Crystal	Symmetry	System	experiment	Functional	Remark	Result
B1 magnesium oxide	-	1.5 GPa	-	TPSS	-	electron effective mass 0.36 m_e
Cd3MnTe4	Pmm2	+4.5% (001) biaxial strain	-	DFT-r2SCAN	-	directional harmonic mean hole mass ⟨1/mh*⟩⁻¹ 0.298 m_e; highest spin moment of any atom 4.428 Bohr magnetons; total energy per atom referenced to zero strain 15.40 meV/atom; average in-plane stress (tensile positive) 1.557 GPa
B2 cobalt aluminide	Pm-3m	-	-	DFT-r2SCAN	-	cell volume per atom 11.2 Å³ per atom
HfSSe	-	two-dimensional structure, under an in-plane biaxial strain of +1.5%	-	rSCAN	doubtful	electron affinity 4.89 eV
Cu2CdPbO4	P4mm	-	-	r2SCAN+rVV10	doubtful	highest spin moment of any atom 0.186 Bohr magnetons
wolframite-type nickel tungstate	-	AFM, alternating (100) planes	-	DFT-HSE06	-	magnetic moment per atom 0.00 μB/atom
YScGaN3	P3m1	-3% biaxial strain in the (0001) plane	-	DFT-HSE06	-	theoretical VBM–CBM gap 1.78 eV
CdSiP2 (cadmium silicon phosphide)	P3m1	-	CdSiP2 (I-42d): formation enthalpy -108.8 kJ/mol, or -0.2819 eV/atom	PET-MAD-S 1.6 (machine-learned potential)	-	E_f -0.06 eV/atom
ordered Sn0.4Si0.6	Cm	-1% (001) biaxial strain	-	DFT-r2SCAN	doubtful: the gap is so narrow that the bands may be crossed or inverted	theoretical minimum direct energy gap 0.132 eV
ZnGeO2	C2/m	6 GPa	-	optB88-vdW	-	cell volume per atom 11.6 Å³ per atom
lonsdaleite (carbon)	P6_3/mmc	-2% (0001) biaxial strain	unstrained C (diamond, Fd-3m): electron mass 0.386 m_e (single crystal, conductivity, time-resolved cyclotron resonance)	SCC-DFTB (tight binding)	-	electron effective mass 0.38 m_e
Sc2LaAlO6	R3	-	-	DFT-r2SCAN	-	E_f -3.68 eV/atom
SiWO5	I4mm	3 GPa	-	HSEsol	-	theoretical minimum direct energy gap 3.059 eV
RbBe2BO3F2	R32	-3.6% biaxial strain in the (0001) plane	-	DFT-PBEsol	-	relative change in the (0001) interplanar spacing 4.545 %
KScSn2O6	Amm2	8 GPa	-	DFT-PBEsol	-	cell volume per atom 12.5 Å³ per atom
AlScSi2O7	C2	-	-	DFT-PBE	-	directional harmonic mean hole mass ⟨1/mh*⟩⁻¹ 2.538 m_e
MnWO3F2	Cmcm	-	-	PBE+U	-	cell volume per atom 14.1 Å³ per atom
Ag5InSbO6	P312	-	-	MACE-MPA-0 (machine-learned potential)	-	E_f -0.86 eV/atom
InGa3Al2P6	Pm	+1.5% strain applied along the [010] axis	-	GFN1-xTB (tight binding)	-	total energy per atom referenced to zero strain 1.496 meV/atom; longitudinal stress in uniaxial tension (+) or compression (−) 1.413 GPa
Al2InGaO6	P-6m2	-	-	DFT (LDA)	-	theoretical VBM–CBM gap 2.02 eV
Hf2W2N5	C2/m	+4.5% (001) biaxial strain	-	DFT (LDA)	-	lattice parameter a 10.01 Å; lattice parameter b 4.422 Å; c-axis lattice parameter 6.768 Å; ρ 12.57 g/cm³; average nearest-neighbor distance 2.097 Å; min. N–1NN distance 2.016 Å
Ba2MnCdO4	P4/mmm	-2.4% (001) biaxial strain	-	MACE-MPA-0 (machine-learned potential)	-	total energy per atom referenced to zero strain 7.805 meV/atom; average in-plane stress (tensile positive) -2.929 GPa
Sb2PClI2	Pmc2_1	-	-	DFT (LDA)	-	theoretical minimum direct energy gap 0.632 eV
WPI	-	two-dimensional structure, under an in-plane biaxial strain of -1.5%	-	DFT-r2SCAN	-	theoretical VBM–CBM gap 0.00 eV
Mg2ScTa	Pmm2	(001)-plane biaxial strain: +2.4%, cell clamped out of plane	-	DFT-PBE	-	average DOS within approximately ±0.2 eV of the Fermi level 0.974 states/eV per atom
α-zirconium	-	-	volume 23.28 Å³/atom (diffraction)	DFT-r2SCAN	-	cell volume per atom 23.4 Å³ per atom
CuFeSeTe	Pmm2	at the lattice parameters of MnFeSeTe	-	DFT (LDA)	-	average DOS within approximately ±0.2 eV of the Fermi level 0.732 states/eV per atom; mean carrier speed at the Fermi energy 2.825 10⁵ m/s; spin polarization ratio near the Fermi energy -5.23 %; highest spin moment of any atom 2.136 Bohr magnetons
In4P3N	P-43m	-	-	GFN1-xTB (tight binding)	-	cell volume per atom 24.2 Å³ per atom
TiTaNb4N6	P3m1	under +2.25% shear between [0001] and [1-100]	-	rev-vdW-DF2	-	average DOS within approximately ±0.4 eV of the Fermi level 0.285 states/eV per atom
Mn6ZnInC2	P4/mmm	-	-	DFT-PBE	doubtful: it includes the strain energy of another functional's geometry	E_f 0.01 eV/atom
PtPdNi2Si4	Pm	-1% (100) biaxial strain	-	DFT-PBE	-	lattice parameter a 5.456 Å; lattice parameter b 3.414 Å; c-axis lattice parameter 5.817 Å; ρ 8.141 g/cm³; average nearest-neighbor distance 2.333 Å; min. Pt–1NN distance 2.409 Å
GaSe	-	sheet, +2.25% biaxial strain in its plane	-	SCAN	-	IP 5.94 eV